Computed values

According to PBE+D3(BJ), PbZnNCl in P3m1 (remark: without LO-TO splitting) has a highest-frequency Γ mode without LO–TO splitting of 703 cm⁻¹.
According to MACE-MPA-0 (machine-learned potential), Mg3SeTe2 in P3m1 (remark: without LO-TO splitting) has a highest-frequency Γ mode without LO–TO splitting of 280 cm⁻¹.
According to SevenNet-0 (machine-learned potential), LiInIr4O8 in F-43m (remark: without LO-TO splitting) has a highest-frequency Γ mode without LO–TO splitting of 461 cm⁻¹.
At the PBE+D3(BJ) level, CuAu-ordered GaAs0.5Sb0.5 ((001) in-plane biaxial strain of +1%) (remark: without LO-TO splitting) shows a highest-frequency Γ mode without LO–TO splitting of 247 cm⁻¹.
At the PET-MAD-S 1.6 (machine-learned potential) level, ordered In0.75Ga0.25Sb in R3m (remark: without LO-TO splitting) shows a highest-frequency Γ mode without LO–TO splitting of 211 cm⁻¹.
At the MACE-MPA-0 (machine-learned potential) level, ZrMoN2 in P-6m2 (remark: without LO-TO splitting) shows a highest-frequency Γ mode without LO–TO splitting of 471 cm⁻¹.
At the EAM (force field) level, Fe6CuNi in P4/mmm (remark: without LO-TO splitting) shows a highest-frequency Γ mode without LO–TO splitting of 303 cm⁻¹.
At the DFT-PBEsol level, Pb3Se2Te in P-3m1 ((0001) in-plane biaxial strain of -0.75%) (remark: without LO-TO splitting) shows a highest-frequency Γ mode without LO–TO splitting of 144 cm⁻¹.
According to DFT-r2SCAN, c-HfO2 (remark: without LO-TO splitting) has a highest-frequency Γ mode without LO–TO splitting of 593 cm⁻¹. Measurements on HfO2 (P21/c) find a highest zone-centre phonon of 773 cm⁻¹ (Raman scattering).
At the DFT-PBEsol level, Ta2ReRu in Fm-3m (remark: without LO-TO splitting) shows a highest-frequency Γ mode without LO–TO splitting of 191 cm⁻¹.
At the DFT-PBE level, BaN2 in I4/mmm (remark: without LO-TO splitting) shows a highest-frequency Γ mode without LO–TO splitting of 1489 cm⁻¹.
At the PBE+D3 level, β-tin Si in I41/amd (remark: without LO-TO splitting) shows a highest-frequency Γ mode without LO–TO splitting of 336 cm⁻¹. Measurements on Si (Fd-3m) find a highest zone-centre phonon of 520.9 cm⁻¹ (Raman).
At the DFT-PBEsol level, B2NAs in P-4m2 (remark: without LO-TO splitting) shows a highest-frequency Γ mode without LO–TO splitting of 836 cm⁻¹.
At the GFN1-xTB (tight binding) level, a two-dimensional crystal of NbWS4 (remark: without LO-TO splitting) shows a highest-frequency Γ mode without LO–TO splitting of 412 cm⁻¹.
At the DFT-PBEsol level, B1 HfC (remark: without LO-TO splitting) shows a highest-frequency Γ mode without LO–TO splitting of 450 cm⁻¹.
At the DFT-PBEsol level, B1 YAs (remark: without LO-TO splitting) shows a highest-frequency Γ mode without LO–TO splitting of 189 cm⁻¹.
At the DFT-r2SCAN level, ZnSc2O4 in Fd-3m (remark: without LO-TO splitting) shows a highest-frequency Γ mode without LO–TO splitting of 634 cm⁻¹.
At the DFT-r2SCAN level, rock-salt RbCl in Fm-3m (remark: without LO-TO splitting) shows a highest-frequency Γ mode without LO–TO splitting of 120 cm⁻¹. Measurements on RbCl (Fm-3m) find a highest zone-centre phonon of 118 cm⁻¹ (film, far-infrared transmission).
According to PET-OMat-S (machine-learned potential), Ga2SbPAs2 in I-4m2 (remark: without LO-TO splitting) has a highest-frequency Γ mode without LO–TO splitting of 308 cm⁻¹.
According to GFN1-xTB (tight binding), B6N5P in P-62m (remark: without LO-TO splitting) has a highest-frequency Γ mode without LO–TO splitting of 1376 cm⁻¹.
According to DFT-r2SCAN, In3NPAs in P3m1 (remark: without LO-TO splitting) has a highest-frequency Γ mode without LO–TO splitting of 498 cm⁻¹.
At the PET-OMat-S (machine-learned potential) level, Cu2SnP2Cl2 in Fmm2 (remark: without LO-TO splitting) shows a highest-frequency Γ mode without LO–TO splitting of 433 cm⁻¹.
At the MACE-MPA-0 (machine-learned potential) level, Mg2CdZnO4 in P4mm (-0.8% strain applied along the [110] axis) (remark: without LO-TO splitting) shows a highest-frequency Γ mode without LO–TO splitting of 530 cm⁻¹.
At the DFT-PBEsol level, Ga5InAs6 in P3m1 (remark: without LO-TO splitting) shows a highest-frequency Γ mode without LO–TO splitting of 276 cm⁻¹.
At the MACE-MPA-0 (machine-learned potential) level, GaAlB2N4 in Cm (remark: without LO-TO splitting) shows a highest-frequency Γ mode without LO–TO splitting of 954 cm⁻¹.
At the DFT-PBE level, ZrNbN2 in P-6m2 (+4.5% strain applied along the [11-20] axis) (remark: without LO-TO splitting) shows a highest-frequency Γ mode without LO–TO splitting of 621 cm⁻¹.
At the GFN1-xTB (tight binding) level, SnSi5 in P3m1 (remark: without LO-TO splitting) shows a highest-frequency Γ mode without LO–TO splitting of 466 cm⁻¹.
According to DFT-PBE, CaCdO2 in P4/mmm ((001) in-plane biaxial strain of +1.2%) (remark: without LO-TO splitting) has a highest-frequency Γ mode without LO–TO splitting of 388 cm⁻¹.
According to vdW-DF-cx, MnB2 in P6/mmm (remark: not the ground state; without LO-TO splitting) has a highest-frequency Γ mode without LO–TO splitting of 872 cm⁻¹.
At the DFT (LDA) level, GeSi5 in P3m1 (+2.25% biaxial strain in the (0001) plane) (remark: without LO-TO splitting) shows a highest-frequency Γ mode without LO–TO splitting of 491 cm⁻¹.
At the PET-MAD-S 1.6 (machine-learned potential) level, ReGe2 in I4/mmm (remark: without LO-TO splitting) shows a highest-frequency Γ mode without LO–TO splitting of 244 cm⁻¹.
According to MACE-MPA-0 (machine-learned potential), GePb5C5Sn in Cm (remark: without LO-TO splitting) has a highest-frequency Γ mode without LO–TO splitting of 462 cm⁻¹.